At the r2SCAN level, Al5P3As2 (I-4m2) (-0.75% biaxial strain in the (110) plane) shows an energy relative to the unstrained cell of 1.001 meV/atom and a mean in-plane stress, positive in tension of -1.005 GPa. At the optB88-vdW level, Ga3ScO6 (Cm) (at 4 GPa) shows a mean electron mass of 0.28 electron masses. At the PBEsol level, As1 Mn2 Na2 Sb1 (P4mm, no. 99) shows a volume of 20.9 Å³ per atom. At the r2SCAN level, Ge2 Si1 (P-3m1, no. 164) (remark: without LO-TO splitting) shows a top optical phonon of 406 cm⁻¹. At the PBE level, chromium zinc germanide (Cr<sub>7</sub>Zn<sub>6</sub>Ge<sub>2</sub>) (Fd-3m, no. 227) shows a largest spin moment on one atom of 3.150 μB. At the PET-MAD-S 1.6 (machine-learned potential) level, zirconium titanium oxide (ZrTiO<sub>4</sub>) (I-4m2, no. 119) ((001) plane strained biaxially by +2%, remaining dimensions unchanged) shows an energy relative to the unstrained cell of 13.56 meV/atom and a mean in-plane stress, positive in tension of 8.052 GPa. According to PBE, InPS4 (I-4) (+1% uniaxial strain along [100]) has a mean electron mass of 0.43 electron masses. At the PBE0@PBE level, zinc indium aluminum oxide (Zn<sub>2</sub>InAl<sub>3</sub>O<sub>8</sub>) (R-3m, no. 166) shows a calculated band gap of 5.28 eV. At the rigid-ion Morse (force field) level, A-Gd<sub>2</sub>O<sub>3</sub> (-4.5% [1-100] uniaxial strain) shows a lowest optical phonon at the zone centre (negative if imaginary) of 82.26 cm⁻¹. According to PBEsol, As1 Cl1 Fe1 (Pmn2<sub>1</sub>, no. 31) has a longest distance from Cl to its first shell of neighbours of 2.402 Å. At the PBEsol level, hafnium zirconium nitride (Hf<sub>4</sub>ZrN<sub>5</sub>) (I4/mmm, no. 139) ((001) plane strained biaxially by -1%) shows a density of states within about 0.2 eV of the Fermi level of 0.297 states/eV per atom, an energy relative to the unstrained cell of 5.162 meV/atom and a mean in-plane stress, positive in tension of -7.392 GPa. According to PBEsol, cadmium zinc gallium oxide (CdZnGa<sub>4</sub>O<sub>8</sub>) (F-43m, no. 216) (-2.4% [110] uniaxial strain) has an energy relative to the unstrained cell of 3.856 meV/atom and a uniaxial stress, positive in tension of -4.549 GPa. According to PBEsol, Ga2CGe (P63/mmc) has a calculated band gap of 0.00 eV. According to PET-OMat-S+D3(BJ) (machine-learned potential), 2H-WSSe (P63mc) (+2% biaxial strain in the (0001) plane, other dimensions held) (remark: without LO-TO splitting) has a top optical phonon of 413 cm⁻¹. When WSSe (Janus 2H-type monolayer, P3m1) is measured, the highest zone-centre phonon is 420 cm⁻¹ (monolayer, 298 K, Raman). At the r²SCAN+rVV10 level, a 2D sheet of Ge2 Se1 Te1 (biaxially strained in plane by +2%) shows a mean electron mass of 0.21 electron masses. At the PBE+D3 level, Ge5SiN8 (I-4) (remark: doubtful) shows a hole mass (harmonic mean over directions) of 1.491 m_e. At the PET-OMAD-S+D3(BJ) (machine-learned potential) level, Ga1 In3 Se2 Te2 (P3m1, no. 156) (remark: without LO-TO splitting) shows a top optical phonon of 253 cm⁻¹. At the PBEsol level, Cd2 S3 Se1 Zn2 (P3m1, no. 156) ((0001) plane strained biaxially by -3%) shows a volume of 21.9 Å³ per atom. At the PBEsol level, Ge1 O4 Zr1 (Cmmm, no. 65) (+1% [100] uniaxial strain) shows a lowest optical phonon at the zone centre (negative if imaginary) of 130.1 cm⁻¹, a mean electronic relative permittivity of 4.951 and a long-wavelength refractive index (mean over directions) of 2.225. At the PBE+D3(BJ) level, Pt3Se4Te2 (P3m1) shows an energy of formation of -0.37 eV per atom. At the HSE06 level, tin hafnium titanium oxide (Sn<sub>2</sub>HfTiO<sub>6</sub>) (Fm-3m, no. 225) shows a calculated smallest direct gap of 2.713 eV. At the PBE level, Mo2 O12 Te1 W1 (I4mm, no. 107) ((001) plane strained biaxially by +2%) shows a volume of 14.5 Å³ per atom. At the PET-OMAD-S (machine-learned potential) level, Ga2Al2NAs3 (P-4m2) shows a volume of 18.8 Å³ per atom. According to PBE, Al5 As1 P4 (R3m, no. 160) (remark: without LO-TO splitting) has a top optical phonon of 459 cm⁻¹. According to PBE+D3(BJ), tin cadmium oxide (SnCdO<sub>2</sub>) (P4mm, no. 99) (at 1.5 GPa) has a mean electron mass of 0.36 electron masses. At the PET-OMat-S (machine-learned potential) level, C1 Ge2 Pb3 (P3m1, no. 156) shows a shear modulus (Hill average) of 16.90 GPa, a Young's modulus (Hill average) of 44.71 GPa, an elastic constant C11 of 63.26 GPa, an elastic constant C12 of 32.41 GPa, an elastic constant C13 of 27.22 GPa and an elastic constant C33 of 79.38 GPa. According to PBE, chromium vanadium oxide (CrVO<sub>4</sub>) (I4<sub>1</sub>md, no. 109) (strained +1.5% in shear between [100] and [001]) has a largest spin moment on one atom of 2.477 μB, an energy relative to the unstrained cell of 0.369 meV/atom and a shear stress of 2.571 GPa. When unstrained CrVO4 (CrVO4 type, Cmcm) is measured, the ordered moment is 2.1 μB (for Cr, neutron diffraction). At the PBE level, BaTe2 (I4/mcm) (+1% biaxial strain in the (001) plane) shows a volume of 40.4 Å³ per atom. According to GFN1-xTB (tight binding), a 2D sheet of C (uniaxial ε = -1.5% along the shortest lattice translation) has a lowest optical phonon at the zone centre (negative if imaginary) of 760.4 cm⁻¹. At the PBE level, hexagonal-diamond Ge (P63/mmc) shows a volume of 23.9 Å³ per atom. In experiments on Ge (Fd-3m), the volume is 22.64 Å³/atom (298 K, diffraction). At the PET-OMat-S (machine-learned potential) level, yttrium aluminum phosphide (YAlP<sub>2</sub>) (P3m1, no. 156) (remark: without LO-TO splitting) shows a top optical phonon of 394 cm⁻¹. At the PBEsol level, cadmium indium aluminum oxide (Cd<sub>2</sub>In<sub>3</sub>AlO<sub>8</sub>) (R-3m, no. 166) shows a volume of 13.0 Å³ per atom.